formula & space group & case & functional & result & measured \\
\hline
LaRhGe$_2$ & Cmcm & neutral vacant La site, periodic cell with 32 atoms & r2SCAN & electronic density of states near the Fermi level (within about 0.4 eV) 0.516 states/eV per atom & - \\
Sc8C3Se3O & R-3m & N substituting for C, 1 in 6 & r²SCAN+SOC & electronic density of states near the Fermi level (within about 0.4 eV) 0.373 states/eV per atom & - \\
YAM (YAM) & - & - & MACE-MPA-0+D3(BJ) (machine-learned potential) & volume per atom 13.7 A^3/atom & volume 13.60 Å³/atom (293 K, diffraction) \\
gamma-titanium aluminide & - & substitutional Mn impurity at the Al site, 1/16 substitution & PBEsol & electronic density of states near the Fermi level (within about 0.4 eV) 0.856 states/eV per atom & - \\
NaAg3ZrSeS3 & R3m & - & PBEsol & orientationally averaged effective hole mass (harmonic average) 0.681 m_e; shear modulus (VRH average) 13.71 GPa; Young's modulus E in the Hill approximation 36.70 GPa; highest Γ-point phonon frequency of the simulation cell 371.7 cm-1; energy of mixing ΔE$_{mix}$ (reference states: NaAg$_3$ZrSe$_4$ and NaAg$_3$ZrS$_4$, both in space group P$\bar{4}$3m) -1.811 meV per atom; Hill-averaged Poisson ratio 0.339 & - \\
MgInF$_5$ & C2/c & - & r2SCAN & calculated max. energy gap near E$_F$ 5.604 eV; calculated energy of the lowest unoccupied state relative to the highest occupied state 5.604 eV & - \\
Cu$_2$HgSnS$_4$ & I$\bar{4}$2m & substitutional Pt impurity at the Sn site, 1/5 substitution & r2SCAN & a-axis lattice constant 5.522 Å; lattice parameter c 11.01 Å; mean dopant–neighbour distance over the 4 closest atoms 2.333 Å; lattice volume change on a per-atom basis -1.621 % & - \\
K$_2$MgGeS$_4$ & I$\bar{4}$2m & (100) face, film thickness 3.8 Å & HSE06 & mean nearest-neighbour distance 2.504 Å; distance between the top and bottom atomic planes of the slab 2.213 Å; shortest interatomic distance d$_{min}$ 2.242 Å & - \\
MnSbTe & P3m1 & 2D slab, 2-layer stack & rVV10 & electronic density of states near the Fermi level (within about 0.2 eV) 0.541 states/eV per atom; spin polarization ratio near the Fermi energy -0.36 %; largest on-site spin moment 3.047 Bohr magnetons & - \\
CdHgSnSiP$_4$ & Ama2 & - & r2SCAN & mean interatomic distance between cadmium and its 4 nearest neighbouring atoms 2.595 Å & - \\
ordered Hf$_{0.8}$Ti$_{0.2}$Zn & P4/mmm & (110) face, film thickness 6.8 Å & r2SCAN & mean nearest-neighbour distance 2.780 Å; distance between the top and bottom atomic planes of the slab 4.676 Å; shortest interatomic distance d$_{min}$ 2.626 Å & - \\
YSc$_2$N$_3$ & P2$_1$/m & (100) face, film thickness 16.9 Å & MACE-MPA-0 (machine-learned potential) & E$_{surf}$ 2.62 J/m2 & - \\